Calculated properties

antifluorite diberyllium boride (No. 225) | HSE06 | isotropic shear modulus: 109 GPa | polycrystalline Young's modulus E: 264 GPa | ν (polycrystalline): 0.209 | C11: 257 GPa | C12: 98.3 GPa | C13: 98.3 GPa; vs expt.: shear modulus 123 GPa (ceramic, ultrasonic velocity)
GdPt2 (Fd-3m) | r2SCAN | magnetization M: 2.38 μB/atom; vs expt.: net moment 2.33 μB/atom (roughly, by magnetic measurements)